Si11C (space group Pm), -1% (001) biaxial strain by GFN1-xTB (tight binding) => electronic DOS in a window of about ±0.4 eV centered on the Fermi energy 0.108 states/eV per atom, total energy per atom referenced to zero strain 2.304 meV atom⁻¹, direction-averaged in-plane stress σ_ip (positive for tension) -1.793 GPa
CeC3O6H3 (space group R3m) by DFT-LDA => electronic DOS in a window of about ±0.4 eV centered on the Fermi energy 0.777 states/eV per atom, degree of spin polarisation around E_F 83.94 %, largest atomic spin magnetic moment 0.916 Bohr magnetons
Pt3Fe (space group P4/mmm), +2.25% (001) biaxial strain by GGA-PBEsol => electronic DOS in a window of about ±0.4 eV centered on the Fermi energy 0.929 states/eV per atom, largest atomic spin magnetic moment 3.218 Bohr magnetons, total energy per atom referenced to zero strain 11.72 meV atom⁻¹, direction-averaged in-plane stress σ_ip (positive for tension) 5.546 GPa [experiment: unstrained Pt3Fe (Pm-3m): ordered moment = 3.3 μB (for Fe, neutron diffraction)]
MoZrHfN3 (space group P3m1), (0001) plane strained biaxially by +2.4%, remaining dimensions unchanged by optB88-vdW => electronic DOS in a window of about ±0.4 eV centered on the Fermi energy 0.438 states/eV per atom
ZnSnCdO3 (space group P4mm), in the unit cell of MgSnZnO3 by rev-vdW-DF2 (remark: doubtful) => electronic DOS in a window of about ±0.4 eV centered on the Fermi energy 0.155 states/eV per atom
orthorhombic La-123 by r²SCAN (remark: doubtful) => electronic DOS in a window of about ±0.4 eV centered on the Fermi energy 0.281 states/eV per atom
PtSeTe (space group P3m1), P3m1-ordered, unlike-pair fraction 75% by r2SCAN+rVV10 => electronic DOS in a window of about ±0.4 eV centered on the Fermi energy 0.310 states/eV per atom
Cu2FeSnSe4 (CFTSe) (space group I-42m) by DFT-LDA => electronic DOS in a window of about ±0.4 eV centered on the Fermi energy 0.447 states/eV per atom, largest atomic spin magnetic moment 3.010 Bohr magnetons